Formula	Symmetry	Functional	Remark	Result	expt.
HfO$_{2}$	P4$_{2}$/nmc	WC	-	isotropic shear modulus μ (Hill approximation) 65.65 GPa; VRH-averaged elastic modulus E 178.1 GPa; C11 398.3 GPa; C12 249.2 GPa; C13 73.53 GPa	HfO2 (P21/c): shear modulus 109.2 GPa (powder, sonic resonance at room temperature); HfO2 (phase not stated): Young's modulus 220 GPa
cubic perovskite BaTiO$_{3}$	-	PBE	-	isotropic shear modulus μ (Hill approximation) 107.9 GPa; VRH-averaged elastic modulus E 264.6 GPa; C11 278.6 GPa; C12 101.7 GPa; C44 123.3 GPa	Young's modulus 120 GPa (cubic, ceramic, above Tc), C11 214 GPa (cubic), C12 140 GPa (cubic), C44 108 GPa (cubic, single crystal, paraelectric phase); BaTiO3 (tetragonal, P4mm): shear modulus 67 GPa (polycrystal, 293 K)
SrLi$_{9}$Co$_{2}$	P6/mmm	MACE-MPA-0 (machine-learned potential)	-	isotropic shear modulus μ (Hill approximation) 8.66 GPa; VRH-averaged elastic modulus E 21.19 GPa; C11 40.65 GPa; C12 11.04 GPa; C13 9.13 GPa; C33 8.93 GPa	-
fcc Fe	Fm$\bar{3}$m	PET-OMat-S (machine-learned potential)	not the ground state	isotropic shear modulus μ (Hill approximation) 99.39 GPa; VRH-averaged elastic modulus E 227.2 GPa; C11 165.5 GPa; C12 76.19 GPa; C44 168.4 GPa; ν$_{H}$ 0.143	Young's modulus 120 GPa (austenite (fcc), 1185 K, dynamic technique), C11 154 GPa (fcc, 1428 K), C12 122 GPa (γ (fcc), single crystal, 1428 K, adiabatic, approximate), C44 77 GPa (γ (fcc), single crystal, 1428 K, adiabatic, approximate); Fe (Im-3m): shear modulus 82 GPa (polycrystal, electrolytic), Poisson's ratio 0.293 (293 K)
ZnTiCSe	R3m	SevenNet-l3i5 (machine-learned potential)	-	isotropic shear modulus μ (Hill approximation) 16.05 GPa; VRH-averaged elastic modulus E 43.15 GPa; C11 71.87 GPa; C12 40.01 GPa; C13 30.14 GPa; C33 71.42 GPa	-
PbSn4S5	I4/mmm	PET-OMAD-S (machine-learned potential)	-	isotropic shear modulus μ (Hill approximation) 25.15 GPa; VRH-averaged elastic modulus E 66.15 GPa; C11 93.67 GPa; C12 69.84 GPa; C13 15.60 GPa; C33 147.0 GPa	-
K$_{2}$TaSbO$_{6}$	P4/mmm	MACE-MPA-0 (machine-learned potential)	-	isotropic shear modulus μ (Hill approximation) 109.7 GPa; VRH-averaged elastic modulus E 266.9 GPa	-
Hg$_{4}$TeSe$_{3}$	P$\bar{4}$3m	r²SCAN	-	isotropic shear modulus μ (Hill approximation) 13.11 GPa; VRH-averaged elastic modulus E 35.97 GPa; C11 56.42 GPa; C12 42.18 GPa; C44 19.69 GPa; ν$_{H}$ 0.372	-
MgCl$_{2}$	I$\bar{4}$2d	PBE	-	isotropic shear modulus μ (Hill approximation) 2.64 GPa; VRH-averaged elastic modulus E 6.52 GPa; C11 7.41 GPa; C12 -0.03 GPa; C13 4.32 GPa	-
NiO	R$\bar{3}$m	rigid-ion Morse (force field)	-	isotropic shear modulus μ (Hill approximation) 115.9 GPa; VRH-averaged elastic modulus E 289.8 GPa; ν$_{H}$ 0.250; v$_{L}$ (polycrystal) 7.180 km/s; polycrystalline shear wave velocity 4.145 km/s; Debye temperature Θ$_{D}$ from the average sound velocity 654.0 K	shear modulus 90.5 GPa (trigonal, single crystal, 296 K, Hill average from single-crystal constants, ultrasonic pulse), Young's modulus 231.9 GPa (single crystal, 298 K, Voigt-Reuss-Hill average of measured pseudocubic elastic constants), Poisson's ratio 0.28 (single crystal, 298 K, Voigt-Reuss-Hill average of measured pseudocubic elastic constants), longitudinal speed of sound 6.58 km/s (trigonal, single crystal, 296 K, Hill average from single-crystal constants, ultrasonic pulse), transverse speed of sound 3.651 km/s (trigonal, single crystal, 296 K, Hill average from single-crystal constants, ultrasonic pulse), Debye temperature 579.2 K (trigonal, single crystal, 296 K, from elastic constants, ultrasonic pulse)
In$_{3}$PAs$_{2}$	I$\bar{4}$m2	GFN1-xTB (tight binding)	-	isotropic shear modulus μ (Hill approximation) 16.87 GPa; VRH-averaged elastic modulus E 46.09 GPa; C11 84.07 GPa; C12 37.90 GPa; C13 49.69 GPa; C33 73.06 GPa	-
ZrSSe	P3m1	rev-vdW-DF2	-	isotropic shear modulus μ (Hill approximation) 24.34 GPa; VRH-averaged elastic modulus E 59.41 GPa; C11 120.6 GPa; C12 25.20 GPa; C13 9.15 GPa	-